Calculated properties

We ran HSE06 on ordered Mg₀.₂₅Zn₀.₇₅S₀.₂₅Te₀.₇₅ in #6 and found that its volume is 27.6 Å³/atom.
We ran HSE06 on Sc3CoAl3Ge2 in P-62m and found that its volume is 16.7 Å³/atom.
We ran vdW-DF3-opt1 on TaW₃ in #129 and found that its volume is 16.2 Å³/atom.
We ran PBEsol on CaAg₄P₂ in #65 (+1.6% biaxial strain in the (001) plane) and found that its volume is 18.0 Å³/atom.
We ran r2SCAN+rVV10 on L12 CrPd₃ (-0.5% uniaxial strain along [001]) and found that its volume is 14.5 Å³/atom.
We ran PET-OMat-S+D3(BJ) (machine-learned potential) on YAgS₂ in #10 and found that its volume is 22.1 Å³/atom.
We ran LDA on Al4As3Bi in P-43m and found that its volume is 24.3 Å³/atom.
We ran PET-OMat-S (machine-learned potential) on Ta₄Cr₃ in #191 (+2.4% uniaxial strain along [0001]) and found that its volume is 15.7 Å³/atom.
When cubic perovskite barium zirconate is calculated with r2SCAN, the volume is 14.9 Å³/atom. When it is measured, the volume is 14.73 Å³/atom (diffraction).
We ran LDA+U on LiAg₃ZrSe₄ in #215 and found that its volume is 24.1 Å³/atom.
We ran WC on molybdenum dinitride (MoN₂) in #194 (at 5 GPa) and found that its volume is 9.2 Å³/atom.
When Zr2CdN in Cmcm is calculated with PBEsol, the volume is 16.5 Å³/atom.